Task: estimate the r²SCAN result for IKO$_{6}$Sr$_{2}$ (space group R$\bar{3}$, No. 148) (+0.75% biaxial strain in the (11-20) plane).
Answer: volume 15.6 Å3/atom

Q: What does AM05 give for COZr$_{2}$ (space group P4/mmm, No. 123)?
A: The volume is 12.2 Å3/atom.

Task: estimate the PET-OMAD-S (machine-learned potential) result for AgIrS$_{2}$ (space group P$\bar{3}$m1, No. 164).
Answer: volume 16.9 Å3/atom

Task: estimate the GGA-PBEsol result for Cu2B2STe2Se (space group C2).
Answer: volume 17.9 Å3/atom

Q: What does r²SCAN+D4 give for KNa5H4F2 (space group Cmmm)?
A: The volume is 14.6 Å3/atom.

Q: What does r²SCAN give for Al$_{2}$PdZr (space group Cmcm, No. 63)?
A: The volume is 17.0 Å3/atom.

Q: What does r²SCAN give for AlCa$_{2}$GaO$_{10}$Sb$_{2}$ (space group C2, No. 5)?
A: The volume is 12.6 Å3/atom.

When NaO3 (Imm2) at ambient pressure is measured, the volume is 13.33 Å³/atom (diffraction).
Task: estimate the GGA-PBEsol result for NaO3 (space group P21) (at 5 GPa) (remark: doubtful: the cell's symmetry or starting geometry may have kept it from a lower structure).
Answer: volume 11.4 Å3/atom

Task: estimate the PET-OMat-S (machine-learned potential) result for zinc-blende beryllium sulfide (space group F$\bar{4}$3m, No. 216) (+1% uniaxial strain along [001]).
Answer: volume 14.6 Å3/atom

In the lab, Li2Te (Fm-3m) shows a volume of 22.93 Å³/atom (diffraction).
Task: estimate the HSE result for lithium telluride (space group P4/nmm, No. 129).
Answer: volume 21.2 Å3/atom

Q: What does HSE06+D3 give for Al2SnI6 (space group R3)?
A: The volume is 43.3 Å3/atom.

Task: estimate the r²SCAN result for Al$_{2}$InP$_{2}$Sb (space group P3m1, No. 156) (+2.4% biaxial strain in the (0001) plane).
Answer: volume 25.7 Å3/atom

Task: estimate the WC result for As$_{2}$CsCu$_{3}$K$_{2}$ (space group R$\bar{3}$m, No. 166) (at 8 GPa).
Answer: volume 20.9 Å3/atom

Q: What does PET-OMAD-S (machine-learned potential) give for CSiSn$_{8}$ (space group I$\bar{4}$, No. 82)?
A: The volume is 28.4 Å3/atom.

Q: What does GGA-PBEsol give for Pt$_{4}$Sb$_{4}$ScY$_{3}$ (space group P$\bar{4}$3m, No. 215)?
A: The volume is 22.6 Å3/atom.

Q: What does PBEsol+D3 give for BiBrCa$_{4}$Te$_{2}$ (space group I4/mmm, No. 139)?
A: The volume is 30.4 Å3/atom.

Task: estimate the HSE result for GeRu$_{3}$SiZn (space group I4/mmm, No. 139).
Answer: volume 13.0 Å3/atom

Task: estimate the HSE result for ditungsten carbide (space group R$\bar{3}$m, No. 166).
Answer: volume 12.2 Å3/atom

Q: What does PET-OMat-S (machine-learned potential) give for AlAuS$_{2}$ (space group C2/c, No. 15) (+0.75% biaxial strain in the (001) plane)?
A: The volume is 19.6 Å3/atom.

Task: estimate the HSE result for Mg$_{2}$Nb$_{2}$Ti (space group I4/mmm, No. 139).
Answer: volume 18.9 Å3/atom

Task: estimate the r²SCAN result for MgRuIn (space group Pmmm).
Answer: volume 20.4 Å3/atom

Q: What does r²SCAN+rVV10 give for GaSb (space group Fm-3m)?
A: The volume is 23.3 Å3/atom.

Task: estimate the r²SCAN+D3(BJ) result for C$_{3}$FN (space group P2$_{1}$/m, No. 11).
Answer: volume 15.0 Å3/atom

Q: What does GGA-PBEsol give for AlAuTiZn (space group Pmmm, No. 47)?
A: The volume is 15.3 Å3/atom.

Task: estimate the r²SCAN result for Se$_{3}$SnZn (space group R$\bar{3}$, No. 148).
Answer: volume 25.8 Å3/atom

Experimentally, Pb (P63/mmc) has a volume of 29.31 Å³/atom (diffraction).
Q: What does r²SCAN give for hexagonal close-packed lead?
A: The volume is 31.0 Å3/atom.

Task: estimate the GGA-PBEsol result for CuYZn (space group Cmcm, No. 63).
Answer: volume 17.9 Å3/atom

Task: estimate the PET-OMat-S (machine-learned potential) result for magnesium cyanamide (space group R$\bar{3}$m, No. 166).
Answer: volume 11.2 Å3/atom

Q: What does GGA-PBEsol give for Pb4SnS5 (space group I4/mmm)?
A: The volume is 25.3 Å3/atom.

When unstrained TiAu2 (I4/mmm) is measured, the volume is 16.74 Å³/atom (diffraction).
Task: estimate the r²SCAN result for TiAu2 (space group I4/mmm) (+0.8% uniaxial strain along [100]).
Answer: volume 16.9 Å3/atom

Task: estimate the HSE result for Cl$_{2}$Cs$_{3}$F (space group P$\bar{3}$m1, No. 164).
Answer: volume 37.6 Å3/atom

Q: What does LDA give for BCo$_{2}$GeLu (space group I4mm, No. 107)?
A: The volume is 12.2 Å3/atom.